First-principles data

r2SCAN predicts that Zn4Pt2U (P42/mnm) has a ΔH_f of -0.58 eV/atom.
r2SCAN predicts that Cu2Fe3Mn3 (Pmmm) has a ΔH_f of 0.11 eV/atom.
r2SCAN+rVV10 gives InMg2AgS4 (Cmmm) a ΔH_f of -1.10 eV/atom.
r2SCAN predicts that Na8Si7O18 (R-3m) has a ΔH_f of -2.67 eV/atom.
r2SCANh gives SnZr7Bi16O40 (Cm) a ΔH_f of -2.04 eV/atom.
As measured, Y5Ru2 (C2/c) has a formation enthalpy of -191 kJ/mol (give or take 0.032, by direct-synthesis calorimetry). r2SCAN gives Y5Ru2 (C2/c) a ΔH_f of -0.32 eV/atom.
In experiments on InP (F-43m), the formation enthalpy is -75 kJ/mol (298 K, thermochemical tables). PBEsol predicts that zinc-blende InP (F-43m) has a ΔH_f of -0.21 eV/atom.
r2SCAN gives Ir2CoTe6 (C2/m) a ΔH_f of -0.27 eV/atom.
r2SCAN gives YSc2N3 (C2/m) a ΔH_f of -2.05 eV/atom.
r2SCAN gives Mo8ZnCa7Sr8Ba8O48 (F-43m) a ΔH_f of -2.87 eV/atom.
r2SCAN gives La3NdHf4O14 (R-3m) a ΔH_f of -3.83 eV/atom.
r2SCAN predicts that Hf3In5 (Cmmm) has a ΔH_f of -0.20 eV/atom.
r2SCAN+rVV10 gives Sn8CrPb27Te36 (Amm2) a ΔH_f of -0.42 eV/atom.
r2SCAN gives Y2CuIn8 (P4/mmm) a ΔH_f of -0.39 eV/atom.
r2SCAN+rVV10 gives ZnGeAsP (I212121) a ΔH_f of -0.24 eV/atom.
r2SCAN+rVV10 gives CaNa2Si4 (R-3m) a ΔH_f of -0.18 eV/atom.
r2SCAN predicts that Ni5Fe2Zr2 (C2/m) has a ΔH_f of -0.32 eV/atom.
r2SCAN predicts that dhcp La (P63/mmc) has a ΔH_f of 0.00 eV/atom.
PBEsol gives IrB2 (Pmmn) a ΔH_f of -0.12 eV/atom.
vdW-DF3-opt2 predicts that tetragonal BiLaOS2 has a ΔH_f of -1.88 eV/atom.
HSE06 predicts that lanthanum zinc titanate (P21/c) has a ΔH_f of -3.12 eV/atom.
r2SCAN+rVV10 predicts that Cu5S4 (R3m) has a ΔH_f of -0.23 eV/atom.
r2SCAN predicts that NiMn2S4 (Fd-3m) has a ΔH_f of -0.82 eV/atom.
r2SCAN gives In2La6O (Fm-3m) a ΔH_f of -0.97 eV/atom.
HSE06 predicts that Zn2CdMgTe4 (I-42m) has a ΔH_f of -0.70 eV/atom.
r2SCAN gives ThCr2Si2-type Co2PrP2 a ΔH_f of -0.98 eV/atom.
HSE06+D3 predicts that AlInNa2S4 (I-4) has a ΔH_f of -1.20 eV/atom.
r2SCAN gives IrNb15N20 (Cm) a ΔH_f of -1.08 eV/atom.
As measured, Sb2O5 (C2/c) has a formation enthalpy of -971.9 kJ/mol (298 K, Barin thermochemical tables). r2SCAN gives antimony(V) oxide (C2/c) (nonmagnetic calculation) a ΔH_f of -1.42 eV/atom.
r2SCAN predicts that Ba5Zn5In (P-6m2) has a ΔH_f of -0.28 eV/atom.
r2SCAN gives Cu7Ni4Li (P4mm) a ΔH_f of 0.02 eV/atom.
r2SCAN+rVV10 predicts that AgBa6O2 (R-3) has a ΔH_f of -1.14 eV/atom.